crystal  space group  case  method  remark  result  measured
AgCu<sub>2</sub>Al (100) surface  Pmmn  film 12.9 angstroms in thickness  HSE06  -  WF 4.77 eV  -
Ti<sub>3</sub>TaGa<sub>2</sub>C<sub>2</sub> (11-20) surface  P3m1  film 7.6 angstroms in thickness  HSE06  -  DOS near E<sub>F</sub> (about ±0.2 eV) 0.353 states/eV per atom  -
Cs<sub>2</sub>Rb<sub>2</sub>OAt<sub>2</sub> (100) surface  I4/mmm  film 8.5 angstroms in thickness  r²SCAN  -  surface energy σ 0.18 J m-2  -
A15 Mo<sub>3</sub>Ir  -  In<sub>Ir</sub> center, substituted fraction x = 1/8  r²SCAN  -  energy of substitution 1.15 eV  -
NbRhCo<sub>4</sub>  F-43m  N<sub>i</sub><sup>×</sup> center, relative to the pure elements, supercell of 24 atoms  vdW-DF2  doubtful: it includes the strain energy of another functional's geometry  E<sub>f</sub> 1.77 eV  -
Y<sub>4</sub>AsP<sub>2</sub>  P2<sub>1</sub>/m  Zr<sub>Y</sub> center (next to 4 P), substituted fraction x = 1/16  PET-MAD-S 1.6 (machine-learned potential)  -  energy of substitution 0.95 eV  -
Ca<sub>3</sub>Ga<sub>2</sub>P<sub>4</sub>  C2/c  -  HSE06  -  density ρ 3.167 g/cc; mean nearest-neighbor separation 2.531 Å; lattice parameter a 12.64 Å; lattice parameter b 9.864 Å; unit-cell edge length c 6.453 Å; conventional unit cell angle β 90.97 °  density = 3.174 g/cm³ (monoclinic, single crystal, 200 K, X-ray density)
Nb<sub>8</sub>Mn<sub>3</sub>Fe<sub>5</sub>  Pm-3m  -  LDA  -  net magnetization 0.28 μB per atom  -
CuZrBr<sub>6</sub>  C2  -  PBEsol+DMFT  -  highest long-lived on-site d-electron moment in the paramagnetic (PM) phase 0.052 Bohr magnetons; max. d-shell μ<sub>inst</sub> 0.291 Bohr magnetons  -
Ti<sub>6</sub>In<sub>2</sub>N (10-10) surface  P-3m1  film 5.1 angstroms in thickness  r²SCAN  -  WF 4.15 eV  -
IrNiSi<sub>4</sub> (11-20) surface  R-3m  film 5.9 angstroms in thickness  r²SCAN  -  calculated E<sub>g</sub> 0.00 eV  -
Sr4Hf3ZrO12  P-1  N substituting for O (site 6 of 6), 1 in 24  PBEsol  -  calculated largest gap near E<sub>F</sub> 2.845 eV; calculated E<sub>gap</sub> (HOMO-LUMO) 0.428 eV  -
V<sub>4</sub>In<sub>2</sub>CN  P-3m1  O<sub>N</sub> center, substituted fraction x = 1/4  HSE12s  doubtful: the cells may differ in a second way, such as a distortion that only some of them made, so their differences needn't come from the stated change  DOS near E<sub>F</sub> (about ±0.4 eV) 0.428 states/eV per atom  -
SnGeTe<sub>2</sub>  Pmc2<sub>1</sub>  2D slab, layer count 3  HSE06  -  calculated lowest direct band-gap energy E<sub>dir</sub> 0.684 eV  -
TiPd<sub>14</sub>Sn  P4/mmm  -  vdW-DF3-opt2  -  DOS near E<sub>F</sub> (about ±0.4 eV) 1.024 states/eV per atom  -
CoAlSi  F-43m  neutral Co-on-Al antisite, 24-atom cell  r²SCAN  -  average outward displacement of the defect's nearest neighbors -0.119 Å; maximum host-atom displacement Δr<sub>max</sub> 0.119 Å  -
Pb<sub>2</sub>SeTe  Pmmn  Te<sub>Se</sub><sup>×</sup> center, 32 atoms per supercell  r²SCAN0+SOC  -  calculated largest gap near E<sub>F</sub> 0.616 eV; calculated E<sub>gap</sub> (HOMO-LUMO) 0.616 eV  undoped PbSe0.5Te0.5 (alloy, Fm-3m): band gap = 0.3 eV (300 K, optical gap)
VBiO<sub>3</sub> (100) surface  Pnma  film 11.2 angstroms in thickness  MS-B86bl  -  electron affinity 3.39 eV  -
CsLiCu<sub>2</sub>Br<sub>4</sub> (001) surface  I222  film 13.5 angstroms in thickness  PBEsol  -  electron affinity 2.94 eV  -
Ra<sub>2</sub>ScSbO<sub>6</sub>  Fm-3m  Se<sub>O</sub> center, 16.7% Se doping  PBEsol  -  calculated largest gap near E<sub>F</sub> 0.883 eV; calculated E<sub>gap</sub> (HOMO-LUMO) 0.883 eV  -
HfPtNiZn  F-43m  -  r²SCAN  -  DOS near E<sub>F</sub> (about ±0.4 eV) 0.566 states/eV per atom  -
WMoSTe<sub>3</sub>  Cm  vanadium dopant on a W site, substituted fraction x = 1/4  HISS  -  calculated largest gap near E<sub>F</sub> 0.211 eV; calculated E<sub>gap</sub> (HOMO-LUMO) 0.211 eV  -
Hf<sub>4</sub>S<sub>4</sub>SeTe<sub>3</sub>  P3m1  O<sub>S</sub> center (site 2 of 4), substituted fraction x = 1/12  HSE06+D3(BJ)  -  energy of substitution -1.76 eV  -
MnCo<sub>2</sub>Ga<sub>3</sub>  P4/mmm  -  PET-OMat-S (machine-learned potential)  -  G<sub>VRH</sub> 65.91 GPa; Young's modulus E in the Hill approximation 171.4 GPa; c<sub>11</sub> 238.5 GPa; c<sub>12</sub> 82.65 GPa; c<sub>13</sub> 120.5 GPa; c<sub>33</sub> 168.5 GPa  -